1. Al2Au (Fm-3m), on the lattice of Al2Cu: PET-OMat-S (machine-learned potential) bulk modulus B_0 182 GPa
2. Sn3Ge4C (P3m1, No. 156): DFT-PBE computed band gap 0.00 eV
3. BiSb3Se2Te4 (R3m, No. 160): PET-OMat-S+D3(BJ) (machine-learned potential) bulk modulus B_0 34 GPa
4. WAg (Cmmm, No. 65): PET-OMAD-S (machine-learned potential) average volume per atom 16.0 Å3/atom
5. fcc nickel: DFT-PBE N(E) within ~0.2 eV of E_F 1.684 states/eV per atom, average Fermi velocity 2.782 10⁵ m/s, spin polarisation in the vicinity of the Fermi level -79.32 %, arithmetic mean of the Voigt and Reuss shear moduli 92.82 GPa, VRH Young's modulus 240.4 GPa, c11 270.9 GPa [measured: shear modulus = 76 GPa (typical value), Young's modulus = 210 GPa (approximate), C11 = 248.1 GPa (fcc, 298 K)]
6. Mn3FePd3Ni (Imm2, No. 44), uniaxial strain ∥ [100]: +3%: DFT-PBEsol (remark: not the ground state) cell length a 4.042 Å, cell parameter along the b axis 3.944 Å, lattice parameter c 13.64 Å, ρ 9.142 g/cm3, ⟨d_NN⟩ 2.582 Å, minimum distance from Mn to its nearest neighbors 2.573 Å
7. cubic CaVO3 (Pm-3m), at 3 GPa: DFT-r2SCAN average volume per atom 10.7 Å3/atom
8. Fe2Co3Cu3 (P4mm), +1.2% biaxial strain in the (001) plane: DFT-PBE strain along the (001) plane normal -1.762 %
9. NiSO3F (P21/c, No. 14): PBE+U largest atomic spin magnetic moment 1.800 μ_B
10. NbTi (Pm-3m, No. 221): DFT-PBE average volume per atom 17.5 Å3/atom
11. Ag2CuIn (P3m1), at 2.5 GPa: DFT-PBEsol average volume per atom 16.5 Å3/atom
12. Co2Pt2SiGe (Pm, No. 6): PET-OMat-S (machine-learned potential) (remark: without LO-TO splitting) highest phonon wavenumber at q = 0 (without LO–TO splitting) 372 cm^-1
13. Sn4S3Se5 (Cm), Cm order with 50% unlike pairs: PBE+D3(BJ) formation energy -0.43 eV/atom
14. GaAlNSb (Pmm2, No. 25): DFT-PBEsol average volume per atom 18.2 Å3/atom
15. vanadium disulfide, 2D sheet, +1.5% uniaxial strain along the shortest lattice vector: DFT (LDA) N(E) within ~0.2 eV of E_F 0.926 states/eV per atom, spin polarisation in the vicinity of the Fermi level -7.47 %, largest atomic spin magnetic moment 0.209 μ_B
16. AlB3N4 (P-6m2, No. 187): HSE06@PBE computed min. direct gap 3.971 eV
17. cubic diamond (carbon): rev-vdW-DF2 ρ 3.500 g/cm3, ⟨d_NN⟩ 1.547 Å, cell length a 3.572 Å, shortest interatomic distance involving C 1.547 Å [measured: density = 3.51 g/cm³ (cubic), a = 3.57 Å (cubic, 298 K)]
18. Ba2ZrTiO6 (Pmm2), +1% biaxial strain in the (010) plane: vdW-DF-cx electron band mass 0.71 m_e
19. Co2NiCu (I4/mmm, No. 139): DFT-PBE average volume per atom 11.2 Å3/atom
20. Co2Pt2PdNi (C2/m, No. 12), ε_biax = -1% in the (001) plane: MACE-MPA-0 (machine-learned potential) average volume per atom 13.3 Å3/atom
21. Janus SnSSe, external pressure of 4 GPa: PBE+D3(BJ) cell length a 3.704 Å, lattice parameter c 5.533 Å, ρ 5.803 g/cm3, ⟨d_NN⟩ 2.617 Å, minimum distance from Se to its nearest neighbors 2.673 Å, distance from selenium to the furthest atom in its first coordination sphere 2.673 Å
22. Hg2SeTe (R3m, No. 160): Stillinger-Weber (force field) average volume per atom 30.8 Å3/atom
23. ReO3-type tungsten trioxide, uniaxial strain ∥ [001]: +1.6%: LAK strain energy 6.415 meV atom⁻¹, uniaxial normal stress (compression negative) 9.373 GPa
24. stannite CuZn2GaSe4 (I-42m, No. 121): DFT-PBE ρ 5.198 g/cm3, ⟨d_NN⟩ 2.454 Å, cell length a 5.712 Å, lattice parameter c 11.36 Å, average of the 4 shortest interatomic distances from the Zn site 2.485 Å
25. dhcp aluminum: DFT-PBE N(E) within ~0.2 eV of E_F 0.411 states/eV per atom, average Fermi velocity 13.02 10⁵ m/s
26. SrCaRuTaO6 (F-43m, No. 216): PET-OMat-S (machine-learned potential) average volume per atom 12.7 Å3/atom
27. MgCdTi2O6 (R3, No. 146): SevenNet-l3i5 (machine-learned potential) average volume per atom 11.3 Å3/atom
28. antifluorite lithium oxide, ε_biax = +2.4% in the (001) plane: rigid-ion Morse (force field) (remark: without LO-TO splitting) highest phonon wavenumber at q = 0 (without LO–TO splitting) 531 cm^-1 [measured: unstrained Li2O (antifluorite, Fm-3m): highest zone-centre phonon = 520 cm⁻¹ (powder, Raman spectroscopy)]
29. Pd3In5Al (P3m1, No. 156): MACE-MPA-0 (machine-learned potential) arithmetic mean of the Voigt and Reuss shear moduli 21.19 GPa, VRH Young's modulus 57.88 GPa, c11 104.2 GPa, c12 58.44 GPa, c13 54.06 GPa, c33 104.6 GPa
30. TiS2, sheet: DFT-PBEsol ⟨d_NN⟩ 2.405 Å, separation of the outermost nuclei along the surface normal 2.853 Å, cell length a 3.354 Å, average of the 3 shortest interatomic distances from the S site 2.405 Å
31. cassiterite (tin dioxide), ε_biax = +1% in the (001) plane: DFT-PBE average volume per atom 12.8 Å3/atom [measured: unstrained SnO2 (P42/mnm): volume = 11.97 Å³/atom (diffraction)]
32. stannite Cu2CdSiTe4 (I-42m): PET-OMAD-S (machine-learned potential) formation energy -0.12 eV/atom